Calculated properties

compound & symmetry & case & experimental value & functional & volume per atom [Å³ per atom] \\
\hline
Zn$_3$As$_2$ & Ia-3 & -1% biaxial strain in the (001) plane & unstrained Zn3As2 (Pn-3m): volume = 19.61 Å³/atom (diffraction) & DFT (PBE) & 21 \\